First-principles data

| formula | space group | theory | volume per atom [Å³/atom] | measured |
|---|---|---|---|---|
| TiTe2 | Cm | r2SCAN+D3(BJ) | 27.6 | TiTe2 (P-3m1): volume = 26.76 Å³/atom (diffraction) |
| SrSn3Se4 | Pm-3m | MS0 | 28.1 | - |
| MgYSc2O | P4/mmm | vdW-DF-cx | 19.1 | - |
| MnAl4 | Im-3m | DFT (r2SCAN) | 17.9 | - |